crystal & symmetry & theory & remark & average volume per atom [Å³/atom] & observed \\
\hline
Ag$_3$Au$_5$Al$_6$ & Amm2, No. 38 & PBEsol & - & 16.2 & - \\
Pb$_4$SSe$_3$ & C2/m, No. 12 & r2SCAN & - & 28.8 & - \\
ZrCoGe & Cmc2$_1$, No. 36 & HSE06 & doubtful: the cell isn't fully relaxed & 15.5 & - \\
Nb$_8$Sn & I4/mmm, No. 139 & PBEsol & - & 17.9 & - \\
InAl2P3 & Cc & PBEsol & - & 21.9 & - \\
V3Ni & Pm-3n & HSE06 & - & 12.3 & - \\
Mg$_5$Zr$_4$ & I4/mmm, No. 139 & PBEsol & - & 22.2 & - \\
Ti3MoWRh & I4/mmm & PET-OMat-S (machine-learned potential) & - & 15.6 & - \\
HfGeO$_4$ & I4$_1$/amd, No. 141 & OFR2 & - & 11.5 & HfGeO4 (I41/a): volume 10.34 Å³/atom (diffraction) \\
WIr & P4/mmm, No. 123 & r2SCAN+SOC & - & 14.9 & WIr (Pmma): volume 14.78 Å³/atom (diffraction) \\
MnV$_2$Co$_6$Ge$_3$ & Immm, No. 71 & r2SCAN & - & 11.7 & - \\
RhNiZn$_2$ & Fm$\bar{3}$m, No. 225 & PET-OMat-S (machine-learned potential) & - & 13.0 & - \\